formula & space group & case & lab value & method & remark & result \\
\hline
SrGa2H2 & P-3m1 & - & - & PW91 & - & near-Fermi-level density of states (DOS, window half-width ≈ 0.2 eV) 0.046 states/eV per atom \\
ordered In0.5Al0.5Sb & R3m & - & - & PBEsol & - & volumetric mass density 5.019 g/cm3; mean nearest-neighbor separation 2.706 angstrom \\
Hf2ZrVSe8 & P-3m1 & - & - & rVV10 & - & volume per atom 24.6 Å³ per atom \\
PbAl2SnO6 & R32 & - & - & r2SCAN & - & ΔE_f -2.23 eV/atom \\
β-palladium hydride & - & ε_biax = -0.8% in the (001) plane & unstrained PdH (Fm-3m): volume 8.12 Å³/atom (diffraction) & PBEsol & - & volume per atom 8.4 Å³ per atom \\
Sn2Si3 & Imm2 & -1% biaxial strain in the (100) plane & - & PBEsol & - & near-Fermi-level density of states (DOS, window half-width ≈ 0.2 eV) 0.048 states/eV per atom; strain energy per atom 2.254 meV per atom; mean in-plane stress (negative in compression) -1.458 GPa \\
GeSc2Te4 & - & ultrathin sheet, uniaxially strained by +0.8% along a shortest lattice vector & - & WC & - & harmonic mean of the directional hole effective masses 0.272 m_e \\
Pt2NiCu3 & Cm & -1% biaxial strain in the (001) plane & - & SevenNet-0 (machine-learned potential) & - & volume per atom 12.9 Å³ per atom \\
Pb2SnTiO6 & Amm2 & - & - & PBEsol & doubtful & harmonic mean of the directional hole effective masses 0.658 m_e \\
In3GaP4 & P-43m & -1.2% uniaxial strain along [110] & - & PBEsol & - & strain energy per atom 1.098 meV per atom; σ (uniaxial, tension positive) -1.194 GPa \\
Cu4GaAsO8 & I-4m2 & - & - & PBEsol & - & net magnetic moment μ 0.25 μB/atom \\
tungsten trioxide (WO3) & P2_1/c & - & WO3 (P4/nmm): volume 13.83 Å³/atom (diffraction) & LDA & - & volume per atom 13.0 Å³ per atom \\
gray tin (tin) & - & - & C11 69 GPa (inelastic neutron scattering), C12 29 GPa (diamond), C44 36.2 GPa (gray tin, 300 K); Sn (I41/amd): shear modulus 20.8 GPa, Young's modulus 45 GPa (approximate), Poisson's ratio 0.34 (298 K) & PBE & - & G_VRH 20.50 GPa; Hill Young's modulus E_H 51.64 GPa; single-crystal elastic constant C11 55.04 GPa; single-crystal elastic constant C12 26.17 GPa; single-crystal elastic constant C44 25.92 GPa; ν (Hill average) 0.260 \\
VSnTe4 & - & ultrathin sheet & - & vdW-DF-cx & doubtful: it includes the strain energy of another functional's geometry & ΔE_f -0.05 eV/atom \\
Hf2Zr3O10 & I4/mmm & - & - & r2SCAN & - & calculated minimum direct band gap 4.002 eV \\
Sc2GaAlO6 & P-6m2 & uniaxial [11-20] strain of +2.4% & - & PBEsol & - & lattice constant c 11.52 angstrom; volumetric mass density 4.374 g/cm3; mean nearest-neighbor separation 1.934 angstrom; shortest Al–neighbor distance in the first coordination shell 1.849 angstrom; longest center-to-vertex distance in the Al coordination polyhedron 1.900 angstrom; avg. transverse strain ε_T -0.797 % \\